DFT results

LDA (VWN) predicts that Zr₃IrRhNiAl₃ [P-6] has a DOS near E_F (about ±0.2 eV) of 0.488 states/eV per atom. r2SCAN+D3(BJ) predicts that Sn₃Se₄Te₂ [P3m1] has a softest optical mode frequency at q = 0 (negative if unstable) of 17.01 cm^-1. Measurements on Nb3In (Pm-3n) at ambient pressure find a volume of 18.64 Å³/atom (diffraction). PBEsol gives Nb3In [Pm-3n] (at 12 GPa) a volume per atom of 17 Å^3/atom. r2SCAN gives CdZrGeO₅ [C2/c] a volume per atom of 14 Å^3/atom. HSE06 predicts that In₄GaN₄Sb [R3m] has a calculated band-gap energy of 0.0 eV. HSE06 predicts that BeZnTe₂ [I-42d] has a formation energy per atom of -0.5 eV per atom. TASK predicts that ordered Cd₀.₇₅Hg₀.₂₅O [Pm-3m] has a DOS near E_F (about ±0.2 eV) of 0.090 states/eV per atom. r2SCAN gives Hf₄NbMoC₆ [C2/m] a volume per atom of 12 Å^3/atom. PBEsol predicts that Mo₂RuNi [I4/mmm] has a resistivity ρ at 300 K of 9 μΩ·cm. r2SCAN gives ordered AlAs₀.₅P₀.₅ [R3m] an average electron effective mass of 0.32 m₀. HSE06 gives Ag₂ZnSiSe₄ [I-4] a formation energy per atom of -0.5 eV per atom. MS0 gives SiC2P4 [Pn-3m] a DOS near E_F (about ±0.4 eV) of 0.540 states/eV per atom. r2SCAN predicts that Al₅P₂Sb₂As [P1] has a formation energy per atom of -0.5 eV per atom. LDA predicts that NiAu2CuSn2 [Immm] (at 8 GPa) has a DOS near E_F (about ±0.2 eV) of 0.399 states/eV per atom. PET-OMat-S (machine-learned potential) predicts that PbSe₂ [P4₂/mnm] has a softest optical mode frequency at q = 0 (negative if unstable) of -54.64 cm^-1. LDA predicts that BaSr₂O₃ [Immm] has a volume per atom of 18 Å^3/atom. PBEsol gives MoTi₂SiC₄ [P3m1] a bulk modulus B_0 of 196 GPa. PBEsol predicts that ZnCd₃Se₂Te₂ [Amm2] has a harmonic average of the effective mass of holes over crystal directions of 0.139 m₀, a modulus of rigidity (Hill average) of 16.45 GPa, a polycrystalline Young's modulus (Hill) of 44.29 GPa, a ν_H of 0.346 and a longitudinal sound velocity v_l (polycrystalline) of 3.489 km s⁻¹. r2SCAN+SOC predicts that PdNiO₂ [R-3m] (+1% isotropic strain within the (0001) plane) has a DOS near E_F (about ±0.2 eV) of 0.602 states/eV per atom, a Fermi velocity averaged over the Fermi surface of 3.015 10⁵ m/s, a strain-induced change in total energy of 2.159 meV per atom and a mean in-plane stress σ_∥ (positive = tensile) of 3.192 GPa. In the lab, Ga2Te5 (I4/m) shows a smallest direct gap of 1.36 eV (film, optical absorption corrected for scattering). HSE06 predicts that Ga2Te5 [I4/m] (-2.4% biaxial strain in the (001) plane) has a calculated band-gap energy of 1.5 eV. PBEsol predicts that La₃Y₃InGa₂Ge₃ [C2] (+3% isotropic strain within the (001) plane) (remark: without LO-TO splitting) has an ω_max(Γ) of 182 cm^-1. HSE06 predicts that YRe₂Ga₂C [P4/mmm] has a volume per atom of 16 Å^3/atom. PET-MAD-S 1.6 (machine-learned potential) gives Hf4RhGa [P4/mmm] a softest optical mode frequency at q = 0 (negative if unstable) of 59.52 cm^-1. HSE06 gives ZrTi2O6 [Cm] (at 2.5 GPa) a calculated E_g^dir of 4.764 eV. PBEsol gives SrThBr₆ [R-3] (+2% isotropic strain within the (0001) plane) a static dielectric constant ε_0 of 8. PBEsol gives Ti₂TaZn [P4/mmm] a volume per atom of 16 Å^3/atom. PBEsol gives Na₄Be₄As₃P [I4mm] a volume per atom of 17 Å^3/atom. r2SCAN predicts that La₂CoGaSb [P4/mmm] has an a of 5.282 Å, a cell parameter along the c axis of 4.586 Å, a ρ_calc of 6.854 g/cc and an average nearest-neighbor distance ⟨d_NN⟩ of 2.673 Å. r2SCAN+D3(BJ) gives ZrS2 [R-3m] (-1% biaxial strain in the (0001) plane) a calculated E_g^dir of 1.874 eV. r2SCAN+D3(BJ)-ATM+SOC predicts that Ce₂N₂Te [P-3m1] (remark: doubtful: it includes the strain energy of another functional's geometry) has a formation energy per atom of -1.7 eV per atom. vdW-DF3-opt2 predicts that Ga₂AlPSb₂ [P3m1] has a DOS near E_F (about ±0.2 eV) of 0.049 states/eV per atom. PBEsol gives Cu₂CdHfSe₂Te₂ [Fmm2] a softest optical mode frequency at q = 0 (negative if unstable) of 34.75 cm^-1.